First-principles data

optB88-vdW predicts that ordered Sr0.5Ca0.5Hg2 (No. 8) (remark: doubtful: it includes the strain energy of another functional's geometry) has an energy of mixing from CaHg2 and SrHg2 in the Imma structure of 11.75 meV/atom.
r2SCAN predicts that Y2SiMoO8 (I-4) (+1.2% biaxial strain in the (001) plane) (remark: without LO-TO splitting) has a highest zone-center phonon frequency of 886 cm-1.
r2SCAN gives Al3PSb2 (No. 25) (in the Ga3PSb2 lattice) a mean distance to the nearest neighbour of 2.496 Å and a mean distance from the Al site to its 4 nearest neighbours of 2.561 Å.
vdW-DF-cx gives CS14 (No. 166) a volume of 24.5 Å³/atom. Experimentally, it has a volume of 25.30 Å³/atom (diffraction).
MS-B86bl predicts that CaSn2Sb (No. 123) (remark: doubtful) has a mean Fermi velocity of 7.085 10⁵ m/s.
LAK gives BaMgGa (No. 129) a density of states within about 0.2 eV of the Fermi level of 0.661 states/eV per atom.
PBEsol on HSE06 bands+SOC gives gray Se ((0001) biaxial strain, ε = -2%) an electron mobility at 300 K (mean over directions) of 425.5 cm²/(V s), an electron mobility at 300 K (in the strained plane, on average) of 288.1 cm²/(V s), an electron mobility at 300 K (normal to the strained plane) of 700.3 cm²/(V s), a hole mobility at 300 K (mean over directions) of 55.43 cm²/(V s), a hole mobility at 300 K (in the strained plane, on average) of 34.89 cm²/(V s) and a hole mobility at 300 K (normal to the strained plane) of 96.50 cm²/(V s). As measured, unstrained Se (P3121) has an electron mobility of 2 cm²/(V s) (293 K). As measured, unstrained Se (trigonal, P3121) has a hole mobility of 5 cm²/(V s) (approximate value).
LDA gives Cd2HgS2Te (Imm2) (+3% biaxial strain in the (010) plane) an energy relative to the unstrained cell of 13.13 meV/atom and a mean in-plane stress, positive in tension of 2.556 GPa.
PBEsol predicts that KTaO3 (Pm-3m) (started as Pm-3m) has a volume of 12.7 Å³/atom. Experimentally, it has a volume of 12.69 Å³/atom (298 K, diffraction).
SOGGA11 gives RbCeS2 (No. 166) a volume of 31.9 Å³/atom. In experiments on it, the volume is 29.77 Å³/atom (293 K, diffraction).
PBEsol gives ordered GeS0.8Se0.2 (No. 12) a bulk modulus of 70 GPa.
PBEsol gives Ag5In (R32) a resistivity times mean free path, ρλ (in the basal plane) of 11.51 10⁻¹⁶ Ω m², a resistivity times mean free path, ρλ (along c) of 10.06 10⁻¹⁶ Ω m², a Poisson's ratio (Hill average) of 0.379, a longitudinal speed of sound in a polycrystal of 3.777 km/s, a transverse speed of sound in a polycrystal of 1.669 km/s and an elastic Debye temperature of 216.8 K.
HISS predicts that ordered La3Zn2Al0.5Ga0.5 (No. 139) has a calculated band gap of 0.00 eV.
DD-RSH-CAM predicts that Cd3Mg4S6Se (R3m) has a calculated band gap of 3.69 eV.
optB88-vdW gives AuPt2Sn (No. 123) a lowest optical phonon at the zone centre (negative if imaginary) of 53.55 cm⁻¹.
PBEsol predicts that Ca2Ir2ZnSi (No. 99) has a bulk modulus of 64 GPa.